- MnCoF4 in Cmmm, No. 65, (100) slab, slab thickness = 6.7 Å: GGA-PBEsol (remark: not the ground state) largest spin moment on one atom 3.925 μB
- H4FeMnO4 in P2/m, No. 10: DFT-LDA (remark: not the ground state) largest spin moment on one atom 4.554 μB
- MnTiO3-I: GGA-PBEsol largest spin moment on one atom 3.829 μB; vs measured: ordered moment 4.529 μB (for Mn, 5 K, neutron powder diffraction)
- tolbachite (CuCl2) in C2/m, No. 12, ultrathin sheet, 1 ML: PBE+D3(BJ) largest spin moment on one atom 0.499 μB
- YN, (001)-oriented slab, thickness ≈ 7 Å, Gd substituted for the outermost Y: PBEsol+U largest spin moment on one atom 7.024 μB
- ordered Mg0.5Zn0.5Se in P3m1, No. 156, Mg_i (q = 0), supercell size: 36 atoms: GGA-PBE largest spin moment on one atom 0.000 μB
- InAl5N6 in Cm, No. 8, V_Al (q = 0) (site 2 of 5), supercell size: 24 atoms: GGA-PBEsol largest spin moment on one atom 0.449 μB
- WV3S4Te4 in P3m1: HSE largest spin moment on one atom 1.505 μB
- Ge2MoSiO6, ultrathin sheet: rVV10 largest spin moment on one atom 1.671 μB
- CrTaO4 in Cmmm, No. 65: GGA-PBE largest spin moment on one atom 2.786 μB
- Ge3Si3N8 in C2, neutral Ge vacancy (site 1 of 2), 28-atom cell: GGA-PBEsol largest spin moment on one atom 0.247 μB
- InGaPAs in P3m1, neutral As-on-In antisite, 36-atom cell: HSE largest spin moment on one atom 0.000 μB
- NiPS4 in C2/m, sheet, 2 layers: HSE largest spin moment on one atom 1.176 μB
- CeCoSn in P4/nmm, No. 129: GGA-PBEsol largest spin moment on one atom 0.934 μB
- NbVO5 in Cc, No. 9, N_O (site 5 of 5), 5% N substitution: GGA-PBE (remark: doubtful) largest spin moment on one atom 0.485 μB
- Si-I, Si_i (q = 0), supercell size: 54 atoms: HSE03 largest spin moment on one atom 0.024 μB